Simulation summary

crystal, space group, method, atomic volume [Å3/atom], observed
AgCuHgSnS4, I-4, r²SCAN, 23, -
PrRhC₂, "Amm2, No. 38", r²SCAN, 15, -
Ca₄N₂S, "Cmcm, No. 63", r²SCAN, 19, -
AuCu3-type LaPb₃, -, r²SCAN, 30, volume 29.52 Å³/atom (diffraction)
Sr₆CaHf(BO₃)₆, "R-3, No. 148", r²SCAN, 13, -
HgZnS2, Pmn21, r²SCAN, 22, -
BaCo₂(PO₄)₂·H₂O, "C2, No. 5", r2SCAN+U, 12, -
Ba₄Sn₃O₁₀, "I4/mmm, No. 139", r²SCAN, 15, -
SbO(AsO4), P212121, r²SCAN, 14, volume 14.04 Å³/atom (diffraction)
Ba₂MgH₆, "P-3m1, No. 164", r²SCAN, 14, -
IrSbSe4, C2/m, r2SCAN+rVV10, 24, -
AgGa₂AsSe₂, "I-4m2, No. 119", r2SCAN+rVV10, 24, -
AgGa₅S₈, "P-42m, No. 111", r²SCAN, 22, -
CaCoF₅, "C2/c, No. 15", r2SCAN+U, 14, -
NaHSO4·H2O, Cc, r²SCAN, 11, volume 10.83 Å³/atom (diffraction)
Sn₃(PO₄)F₃, "R3, No. 146", r²SCAN, 17, volume 17.34 Å³/atom (diffraction)
CaHfSiO5, C2/c, r²SCAN, 13, -
BaPb₂(CO₃)₂F₂, "R-3m, No. 166", r2SCAN+rVV10, 14, "volume 14.03 Å³/atom (293 K, diffraction)"
CrP₂Se₆, "R3, No. 146", r2SCAN+rVV10, 24, -
Sn3GeTe4, R3m, r2SCAN+rVV10, 31, -
CaZnGeO₄, "Cmcm, No. 63", r²SCAN, 13, -
Cs2Al2O(AsO4)2, P-1, r²SCAN, 18, "volume 17.66 Å³/atom (295 K, diffraction)"
BaSbO(BO3), Pnma, r²SCAN, 15, -
MgAlF5·2H2O, Imma, r²SCAN, 9, volume 9.32 Å³/atom (diffraction)